Relaxed structures from a DFT study of Sc on B's site in BP (F-43m)

They can include metastable forms and reference structures, such as a clean host or a free molecule. Learned potentials proposed many of the starting structures, and made any amorphous part.

A periodic cell (B26P27Sc), relaxed in DD-RSH-CAM:
54
Lattice="-6.8043 0 6.8043 0 6.8043 6.8043 -6.8043 6.8043 0" pbc="T T T"
Sc -0.549 0.49 0.535
B -2.284 4.493 2.212
B -4.492 6.738 2.281
P -3.418 3.363 3.337
P -5.689 5.633 3.348
P -7.939 7.885 3.357
B -2.332 6.755 4.432
B -2.285 2.231 4.476
B -4.554 4.496 4.487
B -0.02 4.553 4.536
B -6.814 6.76 4.499
B -4.567 9.047 4.498
P -5.692 3.366 5.609
P -7.963 5.638 5.619
P -3.423 5.634 5.607
P -10.223 7.901 5.605
P -5.692 7.908 5.62
P -7.954 10.169 5.604
B -4.503 2.284 6.723
B -2.339 4.443 6.722
B -6.814 4.507 6.749
B -4.559 6.761 6.749
B -9.092 6.775 6.761
B -6.83 9.037 6.761
P -7.945 3.372 7.861
P -10.227 5.632 7.876
P -5.692 5.639 7.886
P -7.963 7.908 7.887
P -3.423 7.892 7.862
P -10.235 10.18 7.865
P -5.687 10.172 7.876
P -12.174 8.104 8.092
P -8.165 12.113 8.094
B -4.565 4.511 9.035
B -6.828 6.774 9.023
B -9.096 9.041 9.029
B -4.548 9.034 9.016
B -13.588 9.087 9.075
B -6.794 11.241 9.082
B -9.142 13.536 9.078
P -7.958 5.631 10.146
P -5.686 7.904 10.146
P -10.229 7.891 10.166
P -12.509 10.226 10.202
P -7.944 10.174 10.164
P -10.281 12.455 10.204
B -6.811 9.081 11.237
B -4.607 6.771 11.342
B -9.101 11.316 11.302
P -8.138 8.082 12.13
P -10.278 10.224 12.426
P -12.608 12.557 12.518
B -9.139 9.087 13.498
B -11.414 11.359 13.553

A periodic cell (B26P27Sc, charge +1, atomic moments summing to 0.6 μB), relaxed in r2SCAN:
54
Lattice="-6.8043 0 6.8043 0 6.8043 6.8043 -6.8043 6.8043 0" pbc="T T T"
Sc -6.739 6.771 0.714
P -3.406 3.4 3.347
P -5.693 5.685 3.356
P -7.925 7.92 3.351
B -2.267 2.262 4.474
B -4.544 4.536 4.475
B -6.809 6.804 4.512
P -5.686 3.419 5.609
P -7.942 5.668 5.639
P -3.427 5.677 5.608
P -10.187 7.923 5.604
P -5.674 7.936 5.639
P -7.931 10.183 5.607
B -4.486 2.316 6.651
B -2.33 4.471 6.656
B -6.801 4.541 6.776
B -9.07 6.809 6.776
B -4.546 6.796 6.776
B -6.815 9.063 6.775
P -7.942 3.414 7.896
P -10.198 5.671 7.896
P -5.677 5.673 7.91
P -7.937 7.931 7.91
P -3.419 7.937 7.896
P -10.211 10.199 7.916
P -5.677 10.193 7.895
P -12.035 8.388 8.216
P -8.362 12.058 8.18
B -9.068 4.544 9.05
B -4.549 9.063 9.048
B -6.81 2.327 9.075
B -4.554 4.55 9.06
B -11.284 6.805 9.082
B -6.807 6.802 9.053
B -2.327 6.804 9.071
B -9.058 9.054 9.064
B -6.816 11.278 9.077
P -7.937 5.673 10.185
P -10.165 7.931 10.231
P -5.678 7.932 10.183
P -12.485 10.244 10.223
P -7.935 10.161 10.226
P -10.244 12.478 10.218
B -6.808 4.548 11.33
B -9.054 6.801 11.341
B -4.548 6.802 11.322
B -6.809 9.049 11.339
B -11.34 9.075 11.332
B -9.079 11.334 11.329
P -12.444 12.447 12.415
P -7.953 7.945 12.458
P -10.207 10.203 12.461
B -9.084 9.079 13.581
B -11.335 11.33 13.576
